DFT results

DFT-PBEsol run on rhombohedral sodium ytterbium sulfide (NaYbS2) (R-3m), -1% axial strain in the [0001] direction finished: atomic volume = 21.1 A^3/atom; vs experimental value: unstrained NaYbS2 (R-3m): volume 22.07 Å³/atom (diffraction)
DFT-r2SCAN run on tetragonal lithium scandium cobalt fluoride (LiScCoF6) (P4_2nm) finished: maximum site-projected spin moment = 2.770 μB
DFT (LDA) run on HfAg3 (Pm-3m) finished: minimum optical phonon frequency ω_min at the Γ point (imaginary modes negative) = 82.67 1/cm
PET-OMAD-S (machine-learned potential) run on cubic niobium aluminum telluride (Nb4AlTe8) (F-43m), (111)-plane biaxial strain: +1.5% finished: atomic volume = 26.6 A^3/atom
PBE+U run on monoclinic gadolinium osmium gallium boride (Gd2Os2GaB2) (C2/c) finished: magnetization M = 2.05 μB/atom
DFT-PBEsol run on rhombohedral titanium molybdenum nitride (Ti3Mo2N5) (R-3m) finished: E_f = -1.32 eV atom⁻¹
DFT-PBEsol run on TeMoO6, freestanding sheet (remark: doubtful) finished: VBM depth below vacuum = 7.87 eV
rSCAN run on tetragonal tin zinc telluride (SnZnTe2) (P4/mmm) finished: theoretical E_gap = 0.00 eV
DFT-PBEsol run on rhombohedral cesium lead chloride (CsPbCl3) (R3m), (0001) in-plane biaxial strain of +1%, no out-of-plane cell relaxation finished: strain energy = 0.934 meV/atom, mean in-plane stress (negative in compression) = 0.510 GPa
CHGNet 0.3.0 (machine-learned potential) run on Hf2SSe3, sheet finished: minimum optical phonon frequency ω_min at the Γ point (imaginary modes negative) = 18.37 1/cm
DFT-PBE run on rhombohedral lithium tantalum niobium sulfide (Li2TaNbS6) (R3) (remark: without LO-TO splitting) finished: top zone-centre optical mode = 442 1/cm
DFT-PBE run on cubic ReSTe (F-43m), +1.5% shear, axes [001] and [110] (remark: doubtful: the gap is so narrow that the bands may be crossed or inverted) finished: theoretical Eg^dir = 0.580 eV
PET-OMat-S (machine-learned potential) run on monoclinic WSi3O8 (C2/m) finished: bulk modulus = 269 GPa
PBE+U run on tetragonal lanthanum manganese fluoride (LaMnF6) (P4_2/mcm) finished: maximum site-projected spin moment = 3.830 μB
DFT (LDA) run on trigonal ZrSi3C2Ge2 (P3m1), P = 5 GPa finished: theoretical E_gap = 0.00 eV
DFT-PBEsol run on ZnSiN2 (P3m1) finished: atomic volume = 10.4 A^3/atom